At the HSE06+D3 level, C2H12N12O4 in C2/c (under an applied pressure of 4 GPa) shows an average volume per atom of 8 Å³ per atom. As measured, C2H12N12O4 (C2/c) at ambient pressure has a volume of 9.21 Å³/atom (173 K, diffraction).

According to MACE-MPA-0 (machine-learned potential), Sc3Te4 in I-43d has an average volume per atom of 26 Å³ per atom.

According to LDA, FeRh2Ge in Fm-3m has an average volume per atom of 13 Å³ per atom.

At the PBEsol level, Ba2AgAl in R3m shows an average volume per atom of 40 Å³ per atom.

According to PBEsol, Ruddlesden–Popper Sr3Ru2O7 in I4/mmm ((110) plane strained biaxially by -2%) has an average volume per atom of 13 Å³ per atom. Experiment gives unstrained Sr3Ru2O7 (I4/mmm) a volume of 12.96 Å³/atom (diffraction).

According to HSE06, Sr2Cu2Cr2TeS5 in Pm has an average volume per atom of 21 Å³ per atom.

According to HSE06, ordered Ta0.5Nb0.5Sn2 in I422 has an average volume per atom of 22 Å³ per atom.

At the r²SCAN level, GaBi in I4/m shows an average volume per atom of 26 Å³ per atom.

At the MACE-MPA-0 (machine-learned potential) level, ordered Nb0.75Ta0.25Mo in P4/mmm shows an average volume per atom of 17 Å³ per atom.

According to PBEsol, SrCuSeF in P4/nmm ((001) plane strained biaxially by -0.75%) has an average volume per atom of 18 Å³ per atom. When unstrained SrCuSeF (P4/nmm) is measured, the volume is 18.25 Å³/atom (diffraction).

At the MEAM (force field) level, Co3Ni in R-3m shows an average volume per atom of 11 Å³ per atom.

According to PBEsol, SrCuZnGe2 in I-4m2 has an average volume per atom of 19 Å³ per atom.